Simulation summary

cubic BaFeO3 (space group Pm-3m) (-0.75% biaxial strain parallel to (001)) was studied in LDA+U, where its total magnetic moment per atom equals 0.80 μB per atom. In experiments on unstrained BaFeO3 (cubic perovskite, Pm-3m), the saturation moment per atom is 0.7 μB (powder, in a saturating field, magnetisation).
AlB2-type CrB2 (space group P6/mmm) was studied in vdW-DF2, where its total magnetic moment per atom equals 0.54 μB per atom.
rhombohedral ZnMn3Te4 (space group R3m) was studied in r²SCAN+rVV10 (remark: not the ground state), where its total magnetic moment per atom equals 1.88 μB per atom.
Within GGA-PBEsol, NaLi2MoF6 (space group R-3) (+1.5% uniaxial strain along [0001]) is found to have a total magnetic moment per atom of 0.30 μB per atom.
Within LDA+SOC, monoclinic Ir2CoNi (space group C2/m) is found to have a total magnetic moment per atom of 0.51 μB per atom.
orthorhombic YMnAl2 (space group Cmcm) was studied in optB86b-vdW, where its total magnetic moment per atom equals 0.68 μB per atom.
Within HSE06+D3(BJ), rhombohedral YTiBr6 (space group R3) is found to have a total magnetic moment per atom of 0.12 μB per atom.
orthorhombic FeCo2In2Ga2 (space group Fmmm) was studied in r2SCAN meta-GGA (remark: doubtful), where its total magnetic moment per atom equals 0.03 μB per atom.
cubic Mn2CoSn (space group F-43m) was studied in PBEsol+SOC, where its total magnetic moment per atom equals 1.94 μB per atom. When it is measured, the saturation moment per atom is 0.745 μB (polycrystal, 5 K, SQUID).
Within WC, hexagonal TaNiCo (space group P6_3/mmc) (at the lattice parameters of TaIrCo) is found to have a total magnetic moment per atom of 0.00 μB per atom.
rhombohedral VS2 (space group R-3m) (-0.8% biaxial strain parallel to (0001)) was studied in r²SCAN+D3(BJ), where its total magnetic moment per atom equals 0.25 μB per atom.
hexagonal Fe3GaSi2 (space group P6/mmm) (-0.8% biaxial strain parallel to (0001)) was studied in DFT-LDA, where its total magnetic moment per atom equals 0.00 μB per atom.
Rh2MnAl (space group P4/mmm) was studied in HISS, where its total magnetic moment per atom equals 1.22 μB per atom.
Within r2SCAN meta-GGA, tetragonal Ba2Li2CoO2Se2 (space group I4/mmm) (remark: doubtful: the cell isn't fully relaxed) is found to have a total magnetic moment per atom of 0.32 μB per atom.
hexagonal RhPd (space group P-6m2) (at the lattice parameters of PtPd) was studied in GGA-PBEsol, where its total magnetic moment per atom equals 0.32 μB per atom.
B2 NiMn (uniaxial [001] strain of +4.5%, laterally clamped) was studied in HSE06 hybrid DFT, where its total magnetic moment per atom equals 2.50 μB per atom.
Within TASK, GdScO3 (space group Pnma) (+3% uniaxial strain along [100], other dimensions held) is found to have a total magnetic moment per atom of 1.40 μB per atom.
Within DFT-LDA, FeIr2Al3 (space group P4/mmm) is found to have a total magnetic moment per atom of 0.00 μB per atom.
Within PBEsol+U, GdCo2IrPt2 (space group Imma) is found to have a total magnetic moment per atom of 1.51 μB per atom.
Within TPSS, alpha-Sr2VO4 is found to have a total magnetic moment per atom of 0.13 μB per atom.
Within TM, tetragonal CrMn2Pt (space group P4/mmm) (remark: doubtful) is found to have a total magnetic moment per atom of 0.95 μB per atom.
Within MS0, Mg2YFe2 (space group I4/mmm) is found to have a total magnetic moment per atom of 0.80 μB per atom.
Within vdW-DF-cx, Heusler HfCo2Sn (space group Fm-3m) is found to have a total magnetic moment per atom of 0.48 μB per atom. As measured, it has a saturation moment per atom of 0.3875 μB.
Within HSE06 hybrid DFT, MnPt5 (space group Cmmm) (+1% biaxial strain in the (010) plane) is found to have a total magnetic moment per atom of 1.02 μB per atom.
CoRuAu2 (space group I-4m2) was studied in OFR2, where its total magnetic moment per atom equals 0.95 μB per atom.
Within PBEsol+SOC, monoclinic OsHCl6 (space group C2/m) (P = 2 GPa) is found to have a total magnetic moment per atom of 0.00 μB per atom.
Within HISS, MnSb2 (space group I4/mcm) is found to have a total magnetic moment per atom of 1.32 μB per atom.
Within LDA+SOC, orthorhombic CoMo3 (space group Immm) (uniaxial strain ∥ [001]: +1%) is found to have a total magnetic moment per atom of 0.29 μB per atom.
Within r²SCAN-L, SrVF6 (space group R-3m) is found to have a total magnetic moment per atom of 0.12 μB per atom.
Within PBEsol+SOC, rhombohedral NiSnF6 (space group R-3) (P = 10 GPa) is found to have a total magnetic moment per atom of 0.25 μB per atom.
Within HSE12s, Mg2Er (space group Fd-3m) is found to have a total magnetic moment per atom of 1.13 μB per atom.
Within GGA-PBEsol, tetragonal AgMn2InTe4 (space group I-42m) (-0.75% biaxial strain parallel to (001)) is found to have a total magnetic moment per atom of 0.00 μB per atom.